First-principles data

When PbSnO2 (lead tin oxide) (P4mm) is calculated with LDA, the theoretical band gap is 0.68 eV. We ran HSE06 on ordered LiCl0.5I0.5 (R-3m) and found that its theoretical band gap is 4.41 eV. We ran PBE on a (110) film of YSc2N3 (yttrium scandium nitride) (parent-cubic {100} orientation, thickness of about 9 Å, with replacement of the outermost yttrium by aluminum) and found that its theoretical band gap is 0.27 eV. We ran PBEsol on the (100) face of Nb2AlN3 (niobium aluminum nitride) (C2/m) (t_film = 9.3 Å) and found that its theoretical band gap is 0.00 eV. When the (001) surface of rutile GeO2 (P42/mnm) (10.2 Å film) is calculated with PBE (remark: doubtful), the theoretical band gap is 0.50 eV. In the lab, bulk GeO2 (rutile, P42/mnm) shows a band gap of 4.68 eV. We ran HSE06@PBE on HT-clinoenstatite magnesium metasilicate and found that its theoretical band gap is 6.35 eV. In experiments on MgSiO3 (enstatite, Pbca), the band gap is 8.8 eV (300 K, normal-incidence specular reflectance). When rock-salt lutetium monosulfide (001) (t_film = 8.0 Å) is calculated with PBEsol, the theoretical band gap is 0.00 eV. We ran HSE06 on gamma-SnF2 (P41212) and found that its theoretical band gap is 4.12 eV. We ran HSE06@PBE on Li2ClF (P4/mmm) and found that its theoretical band gap is 7.91 eV. When orthorhombic ZnGeN2 (Pna21) is calculated with LDA, the theoretical band gap is 2.04 eV. Measurements on it find a band gap of 3.2 eV. When the (001) surface of rock-salt YAs (Fm-3m) (5.8 Å film) is calculated with r²SCAN (remark: doubtful: the gap is so narrow that the bands may be crossed or inverted), the theoretical band gap is 0.12 eV. When ordered MgS0.5Se0.5 (P3m1) is calculated with HSE06@PBE, the theoretical band gap is 3.68 eV. We ran PW91 on zinc-blende Si0.5Ge0.5 (F-43m) and found that its theoretical band gap is 0.62 eV. In experiments on Si0.5Ge0.5 (alloy, amorphous), the optical gap is 1.45 eV (film, hydrogenated a-Si,Ge:H, about 50 at.% Ge, glow discharge, Tauc plot). When rhombohedral lithium niobate (R3c) is calculated with PBE, the theoretical band gap is 3.52 eV. Experiment gives it a band gap of 4.0 eV (trigonal). When the (10-10) face of InN (indium nitride) (t_film = 12.2 Å) is calculated with HSE06, the theoretical band gap is 0.93 eV. In experiments on bulk InN (P63mc), the band gap is 0.7 eV (photoluminescence). We ran r²SCAN on a sheet of SnSSe (P3m1) (3L) and found that its theoretical band gap is 1.02 eV. When SnSSe (alloy, P-3m1) is measured, the band gap is 1.59 eV (nanostructure, diffuse reflectance).